First-principles data

[DFT (r2SCAN)] Co₃Ni₂Ga (C2/m): V/N = 11.1 Å3/atom
[r²SCAN+rVV10] CaO: theoretical density = 3.42 g/cm^3, energy relative to the most stable decomposition products = -979 meV/atom, E_coh per atom = 5.81 eV/atom [measured: density = 3.32 g/cm³ (lime, cubic), cohesive energy = 258 kcal/mol (298 K)]
[DFT (r2SCAN)] Sc5Rh2 (C2/c): ΔEf = -0.62 eV/atom
[the study of a defect (r²SCAN, against HSE06's band edges, with one trapped carrier's self-interaction removed)] RbKMgSnS₄ (I222), lithium-for-magnesium substitution (Li_Mg): energy of formation of the defect with the Fermi energy at the gap centre, in the growth limit that favours it = 0.16 eV
[DFT (r2SCAN)] Pb₃Zr₆N₄ (P6̄m2), (0001) surface: work function φ = 4.67 eV
[DFT (r2SCAN)] Ti₂Ta₂O₉ (C2/c): theoretical density = 6.83 g/cm^3, energy relative to the most stable decomposition products = 17 meV/atom, E_coh per atom = 7.09 eV/atom
[DFT (r2SCAN)] MgZn4S5 (Pmn21): ΔEf = -1.09 eV/atom
[DFT (r2SCAN)] CeHf₆O₉N₃ (P1): modulus of elasticity in shear = 82 GPa, elastic modulus = 215 GPa
[an optimally tuned hybrid with spin-orbit coupling] RbAlTiO₄ (P6₃): theoretical band gap = 7.59 eV
[DFT (r2SCAN)] NaLiZnB₂O₅ (P1̄): magnetization M = 0.00 μB per atom
[DFT (r2SCAN)] Ba₂Y₂O₅ (Pnma): theoretical density = 5.29 g/cm^3, energy relative to the most stable decomposition products = 54 meV/atom, E_coh per atom = 6.29 eV/atom
[DFT (r2SCAN)] InAlI₃ (P2₁/c), (100) surface: E_surf = 0.07 J/m²
[DFT (r2SCAN)] RbSc₁₅O₄ (P6̄m2) (remark: the magnetic order is undecided): max. atomic moment = 0.48 μ_B, net magnetization = 0.23 T, absolute spin polarisation at the Fermi level = 12 %, E(lowest non-FM order) − E(FM) = 0.0 meV per magnetic atom
[DFT (r2SCAN)] In3BO3 (P63/m): V/N = 16.2 Å3/atom
[DFT (r2SCAN)] WCoSi (Pnma) (remark: the magnetic order is undecided): magnetization M = 0.00 μB per atom
[the study of a defect (r²SCAN, against HSE06's band edges)] MgS (P6₃/mmc), nitrogen-for-sulfur substitution (N_S): energy of formation of the defect with the Fermi energy at the gap centre, in the growth limit that favours it = 1.47 eV
[hybrid DFT (HSE06)] MgSnN₂ (I4₁/amd): theoretical band gap = 2.89 eV [measured: MgSnN2 (alloy, Fm-3m): band gap = 2.3 eV]
[DFT (r2SCAN)] CaGd3Tb4N8 (R-3m): V/N = 15.1 Å3/atom
[r²SCAN+rVV10] InGaBi2 (I-42d): modulus of elasticity in shear = 20 GPa, elastic modulus = 51 GPa
[r²SCANh] Ga₂Ge₂O₇ (C2/m): ΔEf = -1.88 eV/atom
[DFT (r2SCAN)] Sr₃GeS (Pnma): V/N = 33.5 Å3/atom
[the study of doping limits (r²SCAN+rVV10, against HSE06's band edges)] NaLi₂Mg₆Ga₃Te₁₂ (Pmn2₁): n-type doping limit below the conduction band minimum = 1.03 eV
[hybrid DFT (HSE06)] Ca₂MgWO₆ (R3): V/N = 11.7 Å3/atom [measured: Ca2MgWO6 (P21/c): volume = 11.60 Å³/atom (293 K, diffraction)]
[r²SCAN+rVV10] LiLaCu2Se3 (Pnma), (101) surface: E_surf = 0.58 J/m²